{"compound": "Bi₂Li₅Cs", "space_group": "P3m1, No. 156", "method": "PET-MAD-S 1.6 (machine-learned potential)", "lowest optical phonon frequency at Γ (imaginary shown as negative) [cm⁻¹]": 25.28}
{"compound": "LuY₂ScO₆", "space_group": "P3m1, No. 156", "method": "GGA-PBEsol", "V/N [Å^3/atom]": 12.5}
{"compound": "YOF", "space_group": "P4/nmm, No. 129", "method": "MACE-MPA-0 (machine-learned potential)", "remark": "without LO-TO splitting", "highest phonon wavenumber at q = 0 (without LO–TO splitting) [cm⁻¹]": 544}
{"compound": "YVO4", "space_group": "I41/amd", "system": "at 3 GPa", "lab value": "YVO4 (zircon, I41/amd) at ambient pressure: band gap = 3.8 eV (single crystal, optical absorption and reflectance)", "method": "HSE", "calculated band gap [eV]": 4.47}
{"compound": "InYLi₂SeS₃", "space_group": "Pm, No. 6", "method": "PET-OMat-S+D3(BJ) (machine-learned potential)", "formation energy from the elements [eV atom⁻¹]": -1.45}
{"compound": "HgHI", "space_group": "P1, No. 1", "method": "PET-OMAD-S+D3(BJ) (machine-learned potential)", "K_0 [GPa]": 13}
{"compound": "BeCd₂S₂Te", "space_group": "I-4m2, No. 119", "method": "r2SCAN+rVV10", "V/N [Å^3/atom]": 23.7}
{"compound": "BaPb2O3", "space_group": "Immm", "method": "MACE-MPA-0 (machine-learned potential)", "remark": "without LO-TO splitting", "highest phonon wavenumber at q = 0 (without LO–TO splitting) [cm⁻¹]": 282}
{"compound": "LaGeNO₂", "space_group": "Imma, No. 74", "method": "MACE-MPA-0+D3(BJ) (machine-learned potential)", "lowest optical phonon frequency at Γ (imaginary shown as negative) [cm⁻¹]": 82.56}
{"compound": "Ru2GaP", "space_group": "P4/mmm", "method": "vdW-DF2", "Debye temperature (elastic) [K]": 319.3}
{"compound": "GaNaO₂", "space_group": "R-3m, No. 166", "system": "+2% biaxial strain in the (0001) plane", "method": "HSE", "remark": "without LO-TO splitting", "highest phonon wavenumber at q = 0 (without LO–TO splitting) [cm⁻¹]": 566}
{"compound": "MgCd2Zn5S8", "space_group": "P3m1", "method": "GGA-PBEsol", "lowest optical phonon frequency at Γ (imaginary shown as negative) [cm⁻¹]": 24.20, "relative permittivity ε_r (electronic contribution, averaged over directions)": 5.848, "lattice thermal conductivity at room temperature, averaged over x, y and z [W/m-K]": 8.727, "κ_ph(300 K) perpendicular to the c axis [W/m-K]": 10.19, "lattice thermal conductivity κ_L along c at room temperature [W/m-K]": 5.794, "direction-averaged lattice contribution to the thermal conductivity at room temperature with every element isotopically pure [W/m-K]": 9.152}
{"compound": "Ti₂GeO", "space_group": "R3m, No. 160", "method": "HSE", "density of states within about 0.2 eV of the Fermi energy [states/eV per atom]": 0.425, "mean Fermi speed [10⁵ m/s]": 3.527}
{"compound": "La5YAu4Zn2", "space_group": "I4mm", "method": "r2SCAN+SOC", "formation energy from the elements [eV atom⁻¹]": -0.70}
{"compound": "CsGeTlCl₆", "space_group": "P312, No. 149", "method": "r²SCAN", "V/N [Å^3/atom]": 35.5}
{"compound": "Al₅Ge₃", "space_group": "P1, No. 1", "method": "r²SCAN", "remark": "doubtful: it relaxed to a cell whose proportions differ from the given one's by over 8%", "V/N [Å^3/atom]": 20.8}